indium(II) telluride in No. 216 | LDA | N(E) within ~0.2 eV of E$_F$ 0.803 states/eV per atom | average electron speed at the Fermi level 4.187 10⁵ m/s | relative energy vs. the I4/mcm polymorph 263.5 meV per atom
AgTi in No. 221 | LDA (VWN) | N(E) within ~0.2 eV of E$_F$ 1.270 states/eV per atom | average electron speed at the Fermi level 2.520 10⁵ m/s | near-E$_F$ spin polarization 1.03 % | largest on-site spin moment 0.629 μ_B
RuCuAg in No. 156 | PBEsol | N(E) within ~0.2 eV of E$_F$ 0.927 states/eV per atom | average electron speed at the Fermi level 3.774 10⁵ m/s | direction-averaged Drude plasma frequency 6.277 eV | intraband plasma frequency ω$_p$ (E ∥ ab) 6.850 eV | c-axis Drude plasma frequency 4.936 eV | mean ρ$_0$ × λ over crystal directions 6.750 10⁻¹⁶ Ω m²
MgTi in No. 166 | r²SCAN+rVV10 (remark: doubtful) | N(E) within ~0.2 eV of E$_F$ 0.676 states/eV per atom
PdMgF$_4$ in No. 65, +2% biaxial strain in the (010) plane | PW91 | N(E) within ~0.2 eV of E$_F$ 0.894 states/eV per atom | total energy per atom referenced to zero strain 6.236 meV per atom | mean in-plane stress (negative in compression) 3.517 GPa
HfTa$_2$C$_3$ in No. 139 | rSCAN | N(E) within ~0.2 eV of E$_F$ 0.271 states/eV per atom
SnHfS$_4$ in No. 65 | PBEsol | N(E) within ~0.2 eV of E$_F$ 0.078 states/eV per atom
LiNbO3-type FeInO$_3$, +2% biaxial strain in the (11-20) plane | PBEsol (remark: not the ground state) | N(E) within ~0.2 eV of E$_F$ 0.776 states/eV per atom | near-E$_F$ spin polarization -62.57 % | largest on-site spin moment 2.851 μ_B
TiTaNbN3 in Imm2 | LDA | N(E) within ~0.2 eV of E$_F$ 0.406 states/eV per atom
purple plague (AuAl2) in Fm-3m | PBE+D3(BJ) | N(E) within ~0.2 eV of E$_F$ 0.301 states/eV per atom | average electron speed at the Fermi level 10.95 10⁵ m/s
W$_3$TaN$_4$ in No. 25 | PBEsol | N(E) within ~0.2 eV of E$_F$ 0.433 states/eV per atom
β′-ZnAg | LDA | N(E) within ~0.2 eV of E$_F$ 0.236 states/eV per atom | average electron speed at the Fermi level 14.82 10⁵ m/s | modulus of rigidity (Hill average) 28.95 GPa | aggregate Young's modulus Y (VRH) 80.80 GPa | elastic constant C$_{11}$ 136.9 GPa | elastic constant C$_{12}$ 124.5 GPa; vs lab value: C11 101.9 GPa (ultrasonic pulse-echo data of Matsuo 1980)
MoTiN$_2$ in No. 25 | LDA (remark: doubtful) | N(E) within ~0.2 eV of E$_F$ 0.084 states/eV per atom
TiVGe2 in Cmmm | revPBE | N(E) within ~0.2 eV of E$_F$ 0.678 states/eV per atom | average electron speed at the Fermi level 3.190 10⁵ m/s
PdAs2O6 in P-31m | PBEsol | N(E) within ~0.2 eV of E$_F$ 0.437 states/eV per atom
Ru$_2$CaGe$_2$ in No. 139 | LDA | N(E) within ~0.2 eV of E$_F$ 0.486 states/eV per atom
Ni$_6$BSi$_2$ in No. 189 | RPBE | N(E) within ~0.2 eV of E$_F$ 0.442 states/eV per atom
half-Heusler IrMnSb in F-43m, -2.4% uniaxial strain along [001] | PBEsol | N(E) within ~0.2 eV of E$_F$ 0.424 states/eV per atom | average electron speed at the Fermi level 4.281 10⁵ m/s | near-E$_F$ spin polarization 68.84 % | largest on-site spin moment 3.191 μ_B | total energy per atom referenced to zero strain 3.779 meV per atom | uniaxial stress (+ tensile, − compressive) -2.701 GPa
CoCuAl in P3m1 | PBEsol | N(E) within ~0.2 eV of E$_F$ 0.872 states/eV per atom | average electron speed at the Fermi level 2.539 10⁵ m/s | near-E$_F$ spin polarization -52.73 %
Ni$_2$Pd$_2$Rh$_3$ in No. 160 | PBE | N(E) within ~0.2 eV of E$_F$ 1.665 states/eV per atom | near-E$_F$ spin polarization -33.30 % | largest on-site spin moment 0.820 μ_B
Al$_2$CuNi in No. 123, -0.5% biaxial strain in the (100) plane | PBEsol | N(E) within ~0.2 eV of E$_F$ 0.224 states/eV per atom | average electron speed at the Fermi level 9.286 10⁵ m/s | total energy per atom referenced to zero strain 0.299 meV per atom | mean in-plane stress (negative in compression) -0.712 GPa
VCdBaO$_4$ in No. 107 | PBEsol | N(E) within ~0.2 eV of E$_F$ 0.394 states/eV per atom | near-E$_F$ spin polarization 79.32 % | largest on-site spin moment 0.840 μ_B
ZnPdAu$_3$Co$_3$ in No. 99 | AM05 | N(E) within ~0.2 eV of E$_F$ 1.093 states/eV per atom | near-E$_F$ spin polarization -74.69 % | largest on-site spin moment 1.799 μ_B
Hf3TiC4 in Cmmm | AM05 | N(E) within ~0.2 eV of E$_F$ 0.145 states/eV per atom